Formula  Symmetry  Method  Result  experiment
Fe4NiP  P3m1  DFT-r2SCAN  maximum local magnetic moment 2.95 μB; magnetization 1.89 T; absolute spin polarisation at the Fermi level 48 %; lowest energy among non-FM spin configurations, referenced to FM 26 meV per magnetic atom  -
MnCrK2P2  Pccm  DFT-r2SCAN  maximum local magnetic moment 3.81 μB; magnetization 0.00 T; absolute spin polarisation at the Fermi level 0.0 %; lowest energy among non-FM spin configurations, referenced to FM -291 meV per magnetic atom  -
NaNiO2  P2/c  r²SCAN+U  maximum local magnetic moment 1.67 μB; magnetization 0.00 T; lowest energy among non-FM spin configurations, referenced to FM -1.4 meV per magnetic atom  NaNiO2 (monoclinic Jahn-Teller distorted layered structure, C2/m): ordered moment = 1 μB (powder, for Ni, neutron diffraction)
CaRu3B2  P6/mmm  DFT-r2SCAN  maximum local magnetic moment 0.46 μB; magnetization 0.24 T; absolute spin polarisation at the Fermi level 48 %; lowest energy among non-FM spin configurations, referenced to FM 1 meV per magnetic atom  -